Simulation summary

| formula | symmetry | system | functional | volume [Å³/atom] | measured |
|---|---|---|---|---|---|
| Ta4HfNbC2N4 | P3m1 | - | DFT (PBE) | 11.3 | - |
| B1 yttrium nitride | - | - | DFT (PBEsol) | 14.3 | volume = 14.50 Å³/atom (diffraction) |
| CuAu-ordered Ga<sub>2</sub>PAs | - | -0.5% (001) biaxial strain | PET-OMAD-S (machine-learned potential) | 21.3 | - |
| orthorhombic TaVO<sub>5</sub> | Pmn2<sub>1</sub>, No. 31 | - | SevenNet-0 (machine-learned potential) | 13.3 | TaVO5 (Pnma): volume = 16.19 Å³/atom (diffraction) |